Computed values

* YPS (Y<sub>2</sub>Si<sub>2</sub>O<sub>7</sub>) (#11), tantalum on the yttrium site (Ta<sub>Y</sub>), 1 out of 8: HSE06 calculated largest eigenvalue gap in the neighborhood of the Fermi level 4.390 eV, calculated energy separation between the highest filled and lowest empty states 2.262 eV, net spin magnetization integrated over the cell 2 μB
* KTlTeSe4 (Cm), neutral Te-on-Se antisite (site 2 of 2), 28-atom cell: HSE06 calculated largest eigenvalue gap in the neighborhood of the Fermi level 1.201 eV, calculated energy separation between the highest filled and lowest empty states 1.201 eV
* calcium thallium oxide CaTl<sub>2</sub>O<sub>4</sub> (#63): r²SCAN+rVV10 calculated largest eigenvalue gap in the neighborhood of the Fermi level 0.377 eV, calculated energy separation between the highest filled and lowest empty states 0.377 eV
* strontium copper zirconium selenide Sr<sub>2</sub>Cu<sub>2</sub>ZrSe<sub>5</sub> (#12), neutral vacancy on the copper sublattice (V<sub>Cu</sub>), 30-atom host supercell: HSE06 calculated largest eigenvalue gap in the neighborhood of the Fermi level 0.676 eV, calculated energy separation between the highest filled and lowest empty states 0.000 eV
* magnesium dicarbide (MgC<sub>2</sub>) (#136), selenium on the carbon site (Se<sub>C</sub>), 1 out of 32: r²SCAN calculated largest eigenvalue gap in the neighborhood of the Fermi level 1.662 eV, calculated energy separation between the highest filled and lowest empty states 0.652 eV
* lutetium vanadate (LuVO<sub>4</sub>) (#15), selenium on the vanadium site (Se<sub>V</sub>), 1 out of 4: HSE06 calculated largest eigenvalue gap in the neighborhood of the Fermi level 1.967 eV, calculated energy separation between the highest filled and lowest empty states 1.967 eV, net spin magnetization integrated over the cell 1 μB, largest on-site spin moment 0.259 μB; vs measured: undoped LuVO4 (I41/amd): band gap = 3.76 eV (optical absorption)
* Ag2CdSnS4 (Pm), Br substituting for S (site 2 of 4), 1 in 16: mBEEF calculated largest eigenvalue gap in the neighborhood of the Fermi level 1.051 eV, calculated energy separation between the highest filled and lowest empty states 0.000 eV
* rhombohedral BiAlO3 (R3c), Sb substituting for Bi, 7.14% Sb: HSE06 calculated largest eigenvalue gap in the neighborhood of the Fermi level 4.096 eV, calculated energy separation between the highest filled and lowest empty states 4.096 eV
* cadmium mercury zinc sulfide Cd<sub>2</sub>Hg<sub>2</sub>ZnS<sub>5</sub> (#119), arsenic on the sulfur site (As<sub>S</sub>) (next to 2 Hg and 2 Zn), x_As = 10%: HSE06 calculated largest eigenvalue gap in the neighborhood of the Fermi level 0.974 eV, calculated energy separation between the highest filled and lowest empty states 0.000 eV
* hexagonal dilithium peroxide: OFR2 calculated largest eigenvalue gap in the neighborhood of the Fermi level 2.377 eV, calculated energy separation between the highest filled and lowest empty states 2.377 eV; vs measured: optical gap = 3.0 eV (powder, 295 K, UV/Vis diffuse reflectance)
* barium copper tin selenide (BaCu<sub>2</sub>SnSe<sub>4</sub>) (#40): HSE12s calculated largest eigenvalue gap in the neighborhood of the Fermi level 1.873 eV, calculated energy separation between the highest filled and lowest empty states 1.873 eV; vs measured: band gap = 1.72 eV (orthorhombic)
* rutile-type silicon(IV) oxide, cadmium on the silicon site (Cd<sub>Si</sub>), 1 out of 16: optB86b-vdW calculated largest eigenvalue gap in the neighborhood of the Fermi level 5.101 eV, calculated energy separation between the highest filled and lowest empty states 0.000 eV; vs measured: undoped SiO2 (P42/mnm): optical gap = 8.75 eV (single crystal, 290 K, optical absorption threshold)
* Ag<sub>4</sub>CdGe<sub>2</sub>S<sub>7</sub> (#9), zinc on the germanium site (Zn<sub>Ge</sub>) (site 2 of 2), 1 out of 4: HSE06 (remark: doubtful: the k-mesh, or the interpolation on it, may be too coarse) calculated largest eigenvalue gap in the neighborhood of the Fermi level 1.801 eV
* potassium iodate (KIO<sub>3</sub>) (#146), sulfur on the oxygen site (S<sub>O</sub>) (site 2 of 4), 1 out of 24: HISS (remark: doubtful: the cell isn't fully relaxed) calculated largest eigenvalue gap in the neighborhood of the Fermi level 4.531 eV, calculated energy separation between the highest filled and lowest empty states 4.531 eV; vs measured: undoped KIO3 (P1): optical gap = 4.02 eV (single crystal, 298 K, optical absorption edge)
* In2Ga2Al3Sb7 (Imm2): r²SCAN calculated largest eigenvalue gap in the neighborhood of the Fermi level 0.837 eV, calculated energy separation between the highest filled and lowest empty states 0.837 eV
* chalcopyrite copper indium ditelluride, bromine on the tellurium site (Br<sub>Te</sub>), 1 out of 16: r²SCAN+D3(BJ) calculated largest eigenvalue gap in the neighborhood of the Fermi level 0.252 eV, calculated energy separation between the highest filled and lowest empty states 0.000 eV; vs measured: undoped CuInTe2 (I-42d): band gap = 0.93 eV (polycrystal, 295 K, diffuse reflectance)
* In<sub>6</sub>NP<sub>3</sub>As<sub>2</sub> (#8), neutral nitrogen antisite on the phosphorus site (N<sub>P</sub>) (site 2 of 3), 36-atom host supercell: PBEsol0+SOC calculated largest eigenvalue gap in the neighborhood of the Fermi level 1.037 eV, calculated energy separation between the highest filled and lowest empty states 1.037 eV
* Mg<sub>4</sub>SnSiO<sub>8</sub> (#156): HSE06 calculated largest eigenvalue gap in the neighborhood of the Fermi level 4.841 eV, calculated energy separation between the highest filled and lowest empty states 4.841 eV
* HfZr<sub>3</sub>S<sub>6</sub>Se<sub>2</sub> (#10), lutetium on the zirconium site (Lu<sub>Zr</sub>) (site 3 of 3), 1 out of 6: r²SCAN+D3(BJ)-ATM (remark: doubtful) calculated largest eigenvalue gap in the neighborhood of the Fermi level 0.711 eV
* HgZn<sub>4</sub>S<sub>3</sub>Te<sub>2</sub> (#8): r²SCAN0 calculated largest eigenvalue gap in the neighborhood of the Fermi level 2.582 eV, calculated energy separation between the highest filled and lowest empty states 2.582 eV
* ordered Cd<sub>0.75</sub>Hg<sub>0.25</sub>S (#1): ωB97X calculated largest eigenvalue gap in the neighborhood of the Fermi level 6.056 eV, calculated energy separation between the highest filled and lowest empty states 6.056 eV
* zinc-blende cadmium monosulfide, iodine on the sulfur site (I<sub>S</sub>), x_I = 3.7%: GGA-PBEsol calculated largest eigenvalue gap in the neighborhood of the Fermi level 0.980 eV, calculated energy separation between the highest filled and lowest empty states 0.000 eV; vs measured: undoped CdS (sphalerite, F-43m): band gap = 2.42 eV (298 K)
* Rb2PbTe2 (Ibam), Sn substituting for Pb, 1 in 6: GGA-PBEsol calculated largest eigenvalue gap in the neighborhood of the Fermi level 1.236 eV, calculated energy separation between the highest filled and lowest empty states 1.236 eV
* In2S5 (Cc): HSE06 (remark: doubtful: this method may have relaxed the cell to another structure than the given one) calculated largest eigenvalue gap in the neighborhood of the Fermi level 2.154 eV, calculated energy separation between the highest filled and lowest empty states 2.154 eV